Task: estimate the PBEsol result for CdZn₄Se₄Te (Imm2) (remark: without LO-TO splitting).
Answer: highest Γ-point phonon frequency 227 1/cm

Task: estimate the PBEsol result for InAl₄As₂Sb₃ (Cm) (+2% strain along the [010] axis, no transverse cell relaxation) (remark: without LO-TO splitting).
Answer: highest Γ-point phonon frequency 331 1/cm

Task: estimate the HSE06 result for Sc4Sb3Se (Pm-3m) (remark: without LO-TO splitting).
Answer: highest Γ-point phonon frequency 240 1/cm

Q: What does SevenNet-l3i5 (machine-learned potential) give for ZrV₂N (P4/nmm) (remark: without LO-TO splitting)?
A: The highest Γ-point phonon frequency is 538 1/cm.

Q: What does SevenNet-l3i5 (machine-learned potential) give for InB₃N₄ (Cm) (remark: without LO-TO splitting)?
A: The highest Γ-point phonon frequency is 1180 1/cm.

Q: What does PBEsol give for Pt₂Co₄AlGa₅ (I4/mmm) (remark: without LO-TO splitting)?
A: The highest Γ-point phonon frequency is 342 1/cm.

Q: What does PET-OMAD-S (machine-learned potential) give for Sc₅SbBi₄ (Immm) (remark: without LO-TO splitting)?
A: The highest Γ-point phonon frequency is 210 1/cm.

Task: estimate the r2SCAN+D3(BJ) result for N (P63/mmc) (+3% uniaxial strain along [11-20]) (remark: without LO-TO splitting).
Answer: highest Γ-point phonon frequency 2498 1/cm
When unstrained N2 (Pa-3) is measured, the highest zone-centre phonon is 2328 cm⁻¹ (Raman).

Task: estimate the PET-OMAD-S (machine-learned potential) result for CuCdGaS₃ (Cm) (remark: without LO-TO splitting).
Answer: highest Γ-point phonon frequency 363 1/cm

Q: What does r2SCAN give for MnPd₅P (P4/mmm) (in the unit cell of MnNi₅P) (remark: without LO-TO splitting)?
A: The highest Γ-point phonon frequency is 544 1/cm.

Task: estimate the vdW-DF3-opt2 result for rock-salt InSe (biaxially strained by +0.75% in the (001) plane) (remark: doubtful: the k-mesh, or the interpolation on it, may be too coarse; without LO-TO splitting).
Answer: highest Γ-point phonon frequency 103 1/cm
In experiments on unstrained InSe (gamma (layered), R3m), the highest zone-centre phonon is 227 cm⁻¹ (Raman).

Task: estimate the PET-OMAD-S (machine-learned potential) result for hexagonal NbB₂ (biaxially strained by +0.8% in the (101̄0) plane) (remark: without LO-TO splitting).
Answer: highest Γ-point phonon frequency 770 1/cm

Q: What does PBEsol give for HfZrNi₄B₄ (Cmmm) (strained +2.4% in shear between [001] and [010]) (remark: without LO-TO splitting)?
A: The highest Γ-point phonon frequency is 707 1/cm.

Q: What does HSE06 give for NbTa3 (Immm) (at 8 GPa) (remark: without LO-TO splitting)?
A: The highest Γ-point phonon frequency is 212 1/cm.

Task: estimate the r2SCAN result for TaTiNb₄Si₄ (P4/m) (biaxially strained by +1% in the (001) plane) (remark: without LO-TO splitting).
Answer: highest Γ-point phonon frequency 472 1/cm

Q: What does PET-MAD-S 1.6 (machine-learned potential) give for Ti₂MoAlN₂ (Imm2) (at 12 GPa) (remark: without LO-TO splitting)?
A: The highest Γ-point phonon frequency is 728 1/cm.

Q: What does LDA give for Zn₃BN₃ (P4/mmm) (remark: without LO-TO splitting)?
A: The highest Γ-point phonon frequency is 1736 1/cm.

Task: estimate the PBEsol result for InGaAl₂N₄ (I4̄) (biaxially strained by +3% in the (001) plane) (remark: without LO-TO splitting).
Answer: highest Γ-point phonon frequency 686 1/cm

Task: estimate the r2SCAN result for In₂N (P6₃mc) (remark: without LO-TO splitting).
Answer: highest Γ-point phonon frequency 306 1/cm

Task: estimate the PBEsol result for Sr₄SnS₅ (R3̄m) (remark: without LO-TO splitting).
Answer: highest Γ-point phonon frequency 275 1/cm

Q: What does PET-OMat-S (machine-learned potential) give for Cd₂HgMnS₄ (R3m) (remark: not the ground state; without LO-TO splitting)?
A: The highest Γ-point phonon frequency is 301 1/cm.

Q: What does PET-MAD-S 1.6+D3(BJ) (machine-learned potential) give for TlGaSSe (P6₃mc) (biaxially strained by +2.4% in the (0001) plane) (remark: without LO-TO splitting)?
A: The highest Γ-point phonon frequency is 274 1/cm.

Task: estimate the HSE06+D3 result for Zr₃SeS₅ (R3) (biaxially strained by +0.5% in the (0001) plane) (remark: without LO-TO splitting).
Answer: highest Γ-point phonon frequency 330 1/cm

Task: estimate the PBEsol result for LuCo₂Ge₂ (I4/mmm) (+1.5% strain applied along the [001] axis) (remark: without LO-TO splitting).
Answer: highest Γ-point phonon frequency 319 1/cm

Task: estimate the PBEsol result for In₄AlP₄Sb (R3m) (remark: without LO-TO splitting).
Answer: highest Γ-point phonon frequency 423 1/cm

Q: What does PBEsol give for Li₂O (P4₂/mnm) (Pnnm starting model) (remark: without LO-TO splitting)?
A: The highest Γ-point phonon frequency is 702 1/cm.
As measured, Li2O (antifluorite, Fm-3m) has a highest zone-centre phonon of 520 cm⁻¹ (powder, Raman spectroscopy).

Task: estimate the r2SCAN result for Lu3Ni2Au (P4/mmm) (remark: without LO-TO splitting).
Answer: highest Γ-point phonon frequency 146 1/cm

Task: estimate the r2SCAN result for ordered In₀.₂Ga₀.₈N (I4̄) (remark: without LO-TO splitting).
Answer: highest Γ-point phonon frequency 664 1/cm

Task: estimate the PET-OMat-S (machine-learned potential) result for SnHg2ZnTe4 (P-4m2) (remark: without LO-TO splitting).
Answer: highest Γ-point phonon frequency 159 1/cm

Q: What does r2SCAN give for ordered Zn₀.₅Hg₀.₅S (Pmn2₁) (biaxially strained by -1.5% in the (001) plane) (remark: without LO-TO splitting)?
A: The highest Γ-point phonon frequency is 332 1/cm.

Q: What does r2SCAN give for Z-phase TaCrN (remark: without LO-TO splitting)?
A: The highest Γ-point phonon frequency is 588 1/cm.

Q: What does PBEsol give for CdSiP2 (I-42d) (-1% biaxial strain in the (001) plane) (remark: without LO-TO splitting)?
A: The highest Γ-point phonon frequency is 481 1/cm.